{"compound": "Al3BP4", "space_group": "P-4m2", "method": "DFT (PBEsol)", "shear modulus (Hill average) [GPa]": 54.14, "Young's modulus (Hill average) [GPa]": 137.3, "elastic constant C11 [GPa]": 175.3, "elastic constant C12 [GPa]": 38.57, "elastic constant C13 [GPa]": 71.65}
{"compound": "Sc2O2S", "space_group": "P-3m1", "method": "PET-OMAD-S (machine-learned potential)", "volume [Å³/atom]": 13.2, "experiment": "Sc2O2S (P63/mmc): volume 13.43 Å³/atom (diffraction)"}
{"compound": "full-Heusler ScCo₂Sn", "method": "PET-OMat-S (machine-learned potential)", "remark": "without LO-TO splitting", "highest zone-center phonon frequency [cm-1]": 257}
{"compound": "germanium oxide (GeO₂)", "space_group": "I4₁/amd, tetragonal", "method": "DFT (PBEsol)", "remark": "without LO-TO splitting", "highest zone-center phonon frequency [cm-1]": 797, "experiment": "GeO2 (rutile, P42/mnm): highest zone-centre phonon 870 cm⁻¹ (single crystal, nonpolarized backscattering Raman)"}